Computed values

| formula | space group | system | method | remark | result | observed |
|---|---|---|---|---|---|---|
| bcc Fe | - | - | LAK | doubtful | shear modulus (Hill average) 66.70 GPa; Young's modulus (Hill average) 174.7 GPa; elastic constant C11 197.6 GPa; elastic constant C12 130.8 GPa; elastic constant C44 105.7 GPa; Poisson's ratio (Hill average) 0.310 | shear modulus 81.6 GPa (293 K), Young's modulus 211 GPa (bcc), C11 233 GPa (α, single crystal), C12 135 GPa (bcc), C44 112 GPa (bcc, single crystal, 298 K), Poisson's ratio 0.29 (Armco iron) |
| Pt2GeSi | Pmc21, #26 | -1.5% uniaxial strain along [010] | LDA | - | volume 15 Å³ per atom | - |
| MnSe | F-43m, #216 | no spin | LDA | doubtful | density of states within about 0.4 eV of the Fermi level 1.239 states/eV per atom; energy relative to the ferromagnetic start 83.25 meV per Mn atom | - |
| HfCrC | P3m1, #156 | - | PBEsol | - | density of states within about 0.2 eV of the Fermi level 0.895 states/eV per atom; mean Fermi velocity 2.050 10⁵ m/s; spin polarisation near the Fermi level -20.78 %; largest spin moment on one atom 0.680 μB; Drude plasma energy (mean over directions) 3.218 eV; Drude plasma energy (in the basal plane) 3.584 eV | - |
| ZrNi6Si6 | P6/mmm | - | MACE-MPA-0 (machine-learned potential) | - | lowest optical phonon at the zone centre (negative if imaginary) -51.07 cm⁻¹ | - |
| SnPb4SSe4 | C2/m, #12 | - | PBEsol | - | mean distance from the Pb site to its 6 nearest neighbours 3.026 Å | - |
| Be5Sc | P6/mmm, #191 | - | PW91 | - | density of states within about 0.2 eV of the Fermi level 0.259 states/eV per atom | - |
| ScInN2 | P4/mmm | - | PET-OMAD-S (machine-learned potential) | without LO-TO splitting | top optical phonon 521 cm⁻¹ | - |
| CaCuSi | P-62m | - | SevenNet-0 (machine-learned potential) | - | volume 19 Å³ per atom | - |
| vacancy-ordered double perovskite Cs2SnI6 | - | -1% biaxial strain in the (110) plane | MACE-MPA-0 (machine-learned potential) | - | volume 48 Å³ per atom | unstrained Cs2SnI6 (Fm-3m): volume 43.67 Å³/atom (293 K, diffraction) |
| wurtzite CdS | P63mc, #186 | at 3 GPa | HSE06@PBE | - | calculated band gap 2.1 eV | CdS (greenockite, P63mc) at ambient pressure: band gap 2.4 eV |
| GeBi3SbTe7 | P3m1, #156 | - | rev-vdW-DF2 | - | lattice constant a 4.367 Å; lattice constant c 23.97 Å; density 7.190 g/cm³; mean distance to the nearest neighbour 3.065 Å | - |
| InAlPSb | R3m | - | PET-MAD-S 1.6 (machine-learned potential) | - | energy of formation -0.3 eV per atom | - |
| In5P3As2 | R3m, #160 | - | PBEsol | - | density 5.116 g/cm³; mean distance to the nearest neighbour 2.568 Å; lattice constant a 4.218 Å; lattice constant c 51.63 Å; mean distance from the In site to its 4 nearest neighbours 2.583 Å | - |
| Li2TaNbO6 | R-3, #148 | - | MACE-MPA-0 (machine-learned potential) | - | elastic constant C44 105.4 GPa | - |
| Fe3Co3Ni2 | Pmmm, #47 | - | PET-OMat-S (machine-learned potential) | - | energy of formation 0.0 eV per atom | - |
| w-BN | P63mc | -1.6% uniaxial strain along [11-20] | PET-OMAD-S (machine-learned potential) | - | volume 6 Å³ per atom | unstrained BN (F-43m): volume 5.91 Å³/atom (diffraction) |
| W2Te | P-3m1, #164 | - | LDA | - | density of states within about 0.2 eV of the Fermi level 0.859 states/eV per atom | - |
| ZrTi3O8 | P-4m2, #115 | -3.6% biaxial strain in the (110) plane, other dimensions held | PET-OMAD-S (machine-learned potential) | - | energy relative to the unstrained cell 39.74 meV/atom; mean in-plane stress, positive in tension -15.76 GPa | - |
| HfS3 | - | 2D slab, +0.8% biaxial strain in its plane | r²SCAN | - | calculated band gap 1.5 eV | - |
| PbSrHfTiO6 | F-43m, #216 | - | LDA | - | mean electron mass 0.64 electron masses | - |
| NiSi3P4 | I-42m, #121 | - | PBE | - | volume 18 Å³ per atom | volume 17.22 Å³/atom (diffraction) |
| ZrReS4 | P-6m2, #187 | - | PBE+D3(BJ) | - | volume 19 Å³ per atom | - |
| MgNiO2 | C2/m, #12 | +0.75% biaxial strain in the (001) plane | PBE | doubtful | calculated band gap 1.1 eV | - |
| NbTi3Si4 | Pmmm, #47 | -0.75% biaxial strain in the (100) plane | PBE | - | volume 15 Å³ per atom | - |
| ZrHfTi2O8 | P-1 | +2% biaxial strain in the (001) plane | CHGNet 0.3.0 (machine-learned potential) | - | volume 12 Å³ per atom | - |
| Sr2Sn2As3Cl3 | Cm, #8 | - | rev-vdW-DF2 | - | lattice constant a 15.67 Å; density 4.462 g/cm³; β of the conventional cell 113.3 ° | - |
| FePtPdNi | P2/m | - | PBEsol | - | shortest distance from Ni to its first shell of neighbours 2.625 Å; longest distance from Ni to its first shell of neighbours 2.687 Å | - |
| Cd3ZnSSe3 | Pm, #6 | +1.6% biaxial strain in the (001) plane | PBE0@PBE | - | calculated band gap 2.1 eV | - |
| Hf3Si4Ge7 | Cm, #8 | - | LDA | - | density of states within about 0.4 eV of the Fermi level 0.423 states/eV per atom | - |
| InGaAlAs3 | P3m1 | - | r2SCAN+D3(BJ) | - | mean electron mass 0.06 electron masses | - |
| ZrMoS4 | P-6m2, #187 | - | vdW-DF2 | doubtful | density of states within about 0.2 eV of the Fermi level 0.171 states/eV per atom | - |